At the PBEsol+DMFT level, Al8 Fe6 Ir1 Ni1 (I4/mmm) shows a largest persistent d-electron local moment in the paramagnet of 0.570 μB, an instantaneous d-shell moment (maximum over sites) of 1.714 μB and a mass enhancement factor of 1.657.
According to HLE17, SrO2 (Pnma) (+0.5% biaxial strain in the (010) plane) has a reciprocal of the direction-averaged inverse hole effective mass of 1.977 m0.
According to rev-vdW-DF2, I6 Na1 Ta1 (C2/m) (biaxially strained by +2% in the (010) plane, cell otherwise fixed) has a ΔE vs. the undeformed cell of 2.692 meV/atom and an average in-plane stress (tensile positive) of 0.557 GPa.
At the r2SCAN+D3(BJ) level, C7H6ClN3O4S2 (P1) (+1% (001) biaxial strain) shows an atomic volume of 11 Å3/atom. In experiments on unstrained C7H6ClN3O4S2 (P1), the volume is 11.34 Å³/atom (130 K, diffraction).
According to vdW-DF-cx, Sn2CdO2I2 (C2/m) (remark: without LO-TO splitting) has a highest phonon wavenumber at q = 0 (without LO–TO splitting) of 417 cm^-1.
According to MS-B86bl, Al3 Co2 Mn1 (P4/mmm) has an electronic density of states near the Fermi level (within about 0.2 eV) of 0.368 states/eV per atom, a near-E_F spin polarization of -58.88 % and a largest local spin magnetic moment μ_spin of 2.085 μB.
According to PBEsol, ordered K0.5Li1.5S (R-3m) (remark: without LO-TO splitting) has a highest phonon wavenumber at q = 0 (without LO–TO splitting) of 457 cm^-1.
According to r²SCAN, TiAl3-type Pd3In (I4/mmm) (under uniaxial strain of +3% in the [100] direction) has an atomic volume of 16 Å3/atom.
At the PET-OMat-S (machine-learned potential) level, Al1 Au2 Fe4 Hf4 In3 Rh2 (Fmm2) shows an atomic volume of 16 Å3/atom.
According to PBEsol, LiTiIrSn (F-43m) (on the lattice of LiHfIrSn) has a mean nearest-neighbour (NN) spacing of 2.765 Å and an avg. NN distance at the Ti site (8 neighbors) of 2.765 Å.
At the r²SCAN level, Fe2 S2 Se1 Te1 (Pm) (+2% (100) biaxial strain) shows an a of 4.776 Å, a lattice parameter b of 3.635 Å, a unit cell dimension c of 5.852 Å, a mass density of 6.272 g/cc, a mean nearest-neighbour (NN) spacing of 2.336 Å and a distance from selenium to the closest atom in its first coordination shell of 2.389 Å.
At the r²SCAN level, F1 N1 Sr2 (Fd-3m) shows a conduction-band effective mass of 0.39 m0.